We ran DFT (r2SCAN) on Na3Ag3CuF8 (C2/m) and found that its dNN(Cu–F) is 1.93 Å, its dNN(Na–F) is 2.23 Å and its dNN(Ag–F) is 2.38 Å.
When Ba3CaS6Sr2 (C2/m) is calculated with hybrid DFT (HSE06), the theoretical smallest direct band-gap energy Eg,dir is 3.50 eV and the theoretical E_gap with SO coupling is 3.11 eV.
We ran r2SCAN+rVV10 on Br6In2LiPu (R-3) and found that its E_form is -1.38 eV/atom.
When AlClO3Sr2 (P4/nmm) is calculated with DFT (r2SCAN), the hole effective mass in the ab plane is 0.94 m0.
We ran hybrid DFT (HSE06) on K2GeF6 (P-3m1) and found that its theoretical smallest direct band-gap energy Eg,dir is 8.76 eV and its theoretical E_gap with SO coupling is 8.74 eV.
When AuCu6Sn (P-6m2) is calculated with DFT (r2SCAN), the mean atomic volume is 13.5 Å³ per atom.
When AsNdS (Pnma) is calculated with DFT (r2SCAN), the mean atomic volume is 22.8 Å³ per atom.
We ran DFT (r2SCAN) on Al23Gd4Ni6 (C2/m) and found that its total magnetic moment per atom is 0.00 μ_B/atom.
When CsCa(N3)3·H2O (P-1) is calculated with DFT (r2SCAN), the K0 is 17 GPa.
When O9P3TlZn (Pbcm) is calculated with DFT (r2SCAN), the mean atomic volume is 14.2 Å³ per atom. Measurements on it find a volume of 14.10 Å³/atom (diffraction).
When MgNiRhSb (F-43m) is calculated with DFT (r2SCAN), the dNN(Mg–Ni) is 2.70 Å, the dNN(Mg–Rh) is 2.70 Å and the dNN(Ni–Sb) is 2.70 Å.
We ran DFT (r2SCAN) on Ir5Nb (Cmmm) and found that its average net Bader charge per Nb atom is 1.67 e and its average net Bader charge per Ir atom is -0.33 e.
When CaCuO7P2 (P-1) is calculated with DFT (r2SCAN), the C11 is 184 GPa, the C12 is 88.8 GPa, the C13 is 48.5 GPa, the C22 is 196 GPa, the C23 is 54.1 GPa and the C33 is 100 GPa.
We ran DFT (r2SCAN) on Al2CaSi2 (P-3m1) and found that its average Bader volume of Ca is 14.3 Å³, its average Bader volume of Al is 8.3 Å³ and its average Bader volume of Si is 37.2 Å³.
We ran r2SCAN+U on Co3MnO8 (P63mc) and found that its ΔE_hull is 153 meV/atom and its calculated density is 5.22 g/cm^3.
When Al2HfSc (P4/mmm) is calculated with DFT (r2SCAN), the reflectivity at 450 nm is 49 %, the reflectivity at 550 nm is 53 %, the reflectivity at 633 nm is 52 % and the reflectivity at 650 nm is 52 %.
We ran hybrid DFT (HSE06) on Zr2SnSiTe2 (P-4m2) and found that its theoretical E_gap with SO coupling is 0.00 eV.
When Ce3RuSn6 (Cmcm) is calculated with DFT (r2SCAN), the average net Bader charge per Ce atom is 1.38 e, the average net Bader charge per Ru atom is -1.01 e and the average net Bader charge per Sn atom is -0.52 e.
We ran r2SCAN+rVV10 shifted to the HSE06 gap on C4H14Br4N2Pd (P21/c) and found that its refractive index at 589 nm nearly normal to the bc plane is 2.00, its b-axis refractive index at 589 nm is 2.93 and its index of refraction at 589 nm for light polarized 3° from the c-axis is 2.98.
We ran r2SCAN+rVV10 on AuBa4RhZn2 (P-6m2) and found that its modulus of elasticity in shear is 5.5 GPa, its Young modulus is 15.1 GPa, its Poisson's ratio is 0.37, its calculated density is 5.42 g/cm^3, its bulk modulus under hydrostatic loading is 18.3 GPa and its universal anisotropy factor AU is 3.3.
When BaAgAuSnSe4 (C2) is calculated with r2SCAN+rVV10 shifted to the HSE06 gap, the theoretical energy difference ΔE (absorption onset minus band gap) is 0.99 eV, the direct-transition absorption onset at α = 10 × 10⁴ cm⁻¹ is 2.51 eV, the direct-transition absorption coefficient α(589 nm) is 1.7 per μm and the ideal solar conversion efficiency of a 0.5 micron thick PV cell without phonon-assisted absorption is 13.4 %.
We ran DFT (r2SCAN) on CuNi9Sn2 (P4/mmm) and found that its occupation n_3d per Ni atom is 8.9, its DOS-weighted average of E − EF over occupied Ni 3d states is -1.85 eV, its occupation n_3d per Cu atom is 9.7, its DOS-weighted average of E − EF over occupied Cu 3d states is -2.89 eV, its occupation n_5s per Sn atom is 1.4 and its DOS-weighted average of E − EF over occupied Sn 5s states is -8.64 eV.
We ran DFT (r2SCAN) on Ca2N4TaZr (P2/m) and found that its ε″ (interband, 0.5 eV) is 1.3, its ε″ (interband, 0.75 eV) is 2.9, its ε″ (interband, 1 eV) is 1.0, its ε″ (interband, 1.25 eV) is 0.54, its ε″ (interband, 1.5 eV) is 0.30 and its ε″ (interband, 2 eV) is 0.42.
We ran r2SCAN+rVV10 shifted to the HSE06 gap on KRbSSe2Si (C2/m) and found that its direct-transition absorption onset at α = 1 × 10⁴ cm⁻¹ is 3.96 eV, its theoretical energy difference ΔE (absorption onset minus band gap) is 0.50 eV, its direct-transition absorption onset at α = 10 × 10⁴ cm⁻¹ is 4.40 eV, its direct-transition absorption coefficient α(589 nm) is 0.00 per μm and its ideal solar conversion efficiency of a 0.5 micron thick PV cell without phonon-assisted absorption is 0.2 %.